Within PBEsol, Ba2H2O2BrCl (P3m1) (2 + 2 superlattice) is found to have a formation energy per atom of -2.2 eV/atom. Within r²SCAN+rVV10, orthorhombic Mn2FeIr2CoAlGa (Pmm2) (SL with (m, n) = (1, 1)) (remark: doubtful: the cells may differ in a second way, such as a distortion that only some of them made, so their differences needn't come from the stated change) is found to have a density of states within about 0.4 eV of the Fermi energy of 0.494 states/eV per atom and a spin polarization near EF of 7.19 %. Within EAM (force field), orthorhombic TiCu5 (Cmmm) (remark: doubtful: it relaxed to a cell whose proportions differ from the given one's by over 8%) is found to have a shear modulus (VRH average) of 24.47 GPa, an isotropic Young's modulus in the Voigt–Reuss–Hill (VRH) scheme of 65.00 GPa, an ω_max(Γ) of the simulation cell of 280.4 cm⁻¹, a Poisson's ratio (Voigt–Reuss–Hill average) of 0.328, an aggregate compressional wave velocity VP of 3.515 km/s and a polycrystalline transverse sound velocity of 1.778 km/s. tetragonal FeCo2Ni2 (P4/n) (SL with (m, n) = (2, 2)) was studied in r²SCAN (remark: doubtful: it includes the strain energy of another functional's geometry), where its formation energy per atom equals 0.0 eV/atom. orthorhombic Zr2NbVC2N2 (Pmm2) (SL with (m, n) = (1, 1)) was studied in r²SCAN, where its V/N equals 11 Å³/atom. Within LDA+U, Cs2MnCdBr6 (P-3m1) (1 + 1 superlattice) is found to have a B0 of 21 GPa. tetragonal Co3Ni (P4/mmm) was studied in HSE06, where its calculated band gap equals 0.0 eV. tetragonal CrRu5 (P4/mmm) was studied in LAK, where its density of states within about 0.4 eV of the Fermi energy equals 1.128 states/eV per atom. tetragonal SrLaAu4Sn4 (P4mm) (SL with (m, n) = (1, 1)) was studied in SCAN, where its density of states within about 0.4 eV of the Fermi energy equals 0.360 states/eV per atom. Within SevenNet-0 (machine-learned potential), orthorhombic Co4Pt2Cu3Ni3 (Pmm2) (SL with (m, n) = (1, 1)) is found to have a V/N of 12 Å³/atom. Within SevenNet-0+D3(BJ) (machine-learned potential), CaSnO3 (Cmcm) is found to have a V/N of 12 Å³/atom. Experiment gives CaSnO3 (Pm-3m) a volume of 10.97 Å³/atom (diffraction). Within r²SCAN, MgSe (P42/mnm) is found to have a directionally averaged hole effective mass (harmonic mean) of 2.676 m_0. Within CAM-B3LYP, triclinic ordered CuIn0.5Al0.5SSe (P1) is found to have a calculated band gap of 4.4 eV. monoclinic Fe2Co2Ni3Pd3 (Pm) (SL with (m, n) = (1, 1)) was studied in EAM (force field), where its B0 equals 162 GPa. tetragonal FeIr2Co (P4/mmm) was studied in r²SCAN+rVV10, where its density of states within about 0.4 eV of the Fermi energy equals 1.103 states/eV per atom, its spin polarization near EF equals 5.66 % and its max. atomic spin moment ms equals 3.129 μB. Within MACE-MPA-0 (machine-learned potential), rhombohedral Cd2Ga2O5 (R3m) is found to have a V/N of 13 Å³/atom. monoclinic Y6AsPTe4 (P2/m) (SL with (m, n) = (1, 1)) was studied in MACE-MPA-0 (machine-learned potential), where its shear modulus (VRH average) equals 34.90 GPa, its isotropic Young's modulus in the Voigt–Reuss–Hill (VRH) scheme equals 88.73 GPa, its Poisson's ratio (Voigt–Reuss–Hill average) equals 0.271, its aggregate compressional wave velocity VP equals 4.370 km/s, its polycrystalline transverse sound velocity equals 2.449 km/s and its elastic-constant Debye temperature TD equals 269.4 K. Within PBEsol, cubic TiFeIrAl (F-43m) (remark: doubtful: the gap is so narrow that the bands may be inverted) is found to have a me* of 0.34 m_0. tetragonal ordered Hf0.5Ti0.5In0.5Ga0.5 (P4mm) was studied in PET-OMat-S (machine-learned potential), where its formation energy per atom equals -0.3 eV/atom. cubic MoPt3 (Pm-3m) was studied in PBEsol+SOC, where its total magnetic moment per atom equals 0.4 μB per atom. monoclinic IrGa2 (C2/m) was studied in r²SCAN, where its mean separation ⟨d⟩ between gallium and its 5 closest neighbors equals 2.598 Å. AlGaTe3 (Imm2) (1 + 1 superlattice) was studied in SOGGA, where its me* equals 0.29 m_0. delafossite AgAlO2 (R-3m) was studied in LDA (remark: doubtful), where its directionally averaged hole effective mass (harmonic mean) equals 1.194 m_0. orthorhombic Ru2BiSb (Pmc21) (SL with (m, n) = (1, 1)) was studied in r²SCAN, where its theoretical density equals 11.32 g/cc, its nearest-neighbor distance averaged over all atoms equals 2.656 Å, its length of lattice vector a equals 3.948 Å, its unit-cell edge length b equals 6.711 Å, its unit-cell parameter c equals 5.901 Å and its mean separation ⟨d⟩ between antimony and its 6 closest neighbors equals 2.719 Å. Within GLLB-SC, tetragonal Sr3MgSe2S2 (P4mm) (SL with (m, n) = (2, 2)) is found to have a calculated band gap of 4.3 eV. orthorhombic Co2Cu2NiAg (Amm2) (SL with (m, n) = (1, 1)) was studied in PBEsol+DMFT, where its calculated band gap equals 0.0 eV. trigonal ordered In0.5Ga0.5P (P3m1) (SL with (m, n) = (1, 1)) was studied in LDA, where its elastic-constant Debye temperature TD equals 352.1 K. Within revM11, trigonal NaScS2 (P3m1) is found to have a strong-absorption edge at α = 10 × 10⁴ cm⁻¹ of 8.853 eV, a spectral reflectance at 589 nm of 9.417 %, a n at 589 nm of 1.885, a k (589 nm) of 0.000, a n at 193 nm of 2.126 and a k (193 nm) of 0.000. Within PET-OMat-S (machine-learned potential), orthorhombic Sr2LiCuP2 (Pmm2) (SL with (m, n) = (2, 2)) is found to have a B0 of 50 GPa. tetragonal ordered PdAl0.5Ga0.5 (P4/mmm) (SL with (m, n) = (2, 2)) was studied in PBEsol, where its elastic-constant Debye temperature TD equals 288.8 K. rock-salt GaTe (Fm-3m) was studied in r²SCAN, where its formation energy per atom equals -0.2 eV/atom. Measurements on GaTe (C2/m) find a formation enthalpy of -78.8 kJ/mol (298 K, calorimetry). tetragonal Fe3AlSi2 (P4/mmm) was studied in PET-OMat-S (machine-learned potential), where its elastic stiffness constant C44 equals 122.5 GPa, its Poisson's ratio (Voigt–Reuss–Hill average) equals 0.255, its aggregate compressional wave velocity VP equals 7.670 km/s, its polycrystalline transverse sound velocity equals 4.401 km/s and its elastic-constant Debye temperature TD equals 657.3 K.